Within r²SCAN+SOC, VPt4Si5 (space group #156) ((0001) in-plane biaxial strain of +0.8%) is found to have a volume of 16 Å³ per atom.
BaYAgTe3 (space group Cmcm) was studied in r²SCAN, where its volume equals 33 Å³ per atom. When it is measured, the volume is 31.42 Å³/atom (diffraction).
Within GGA-PBEsol, Ba3V2O8 (space group R-3m) (+0.5% uniaxial strain along [1-100]) is found to have a volume of 15 Å³ per atom. In experiments on unstrained Ba3V2O8 (R-3m), the volume is 15.88 Å³/atom (diffraction).
Within HSE06, Cd2Zn2SeTe3 (space group #42) is found to have a volume of 30 Å³ per atom.
In4Bi (space group #12) was studied in GGA-PBEsol, where its volume equals 27 Å³ per atom.
Within GGA-PBEsol, Sb2S2Te (space group I4/mmm) is found to have a volume of 25 Å³ per atom.
Within r²SCAN, Ga7Ge5 (space group Cm) is found to have a volume of 18 Å³ per atom.
double perovskite Ba2FeMoO6 was studied in MACE-MPA-0 (machine-learned potential), where its volume equals 14 Å³ per atom. Experimentally, it has a volume of 13.13 Å³/atom (diffraction).
Ir7In (space group #225) was studied in HSE06, where its volume equals 15 Å³ per atom.
Within PET-OMat-S (machine-learned potential), Pu2Pt2Pb (space group #127) is found to have a volume of 23 Å³ per atom.
CsVCl3 (space group #194) was studied in GGA-PBEsol (remark: doubtful: the run may have ended in a false, metastable or unconverged electronic or spin state), where its volume equals 26 Å³ per atom. Experiment gives CsVCl3 (P63/mmc) a volume of 26.79 Å³/atom (diffraction).
YBa2Ag3O6 (space group P4/mmm) (at 8 GPa) was studied in r²SCAN-L, where its volume equals 16 Å³ per atom.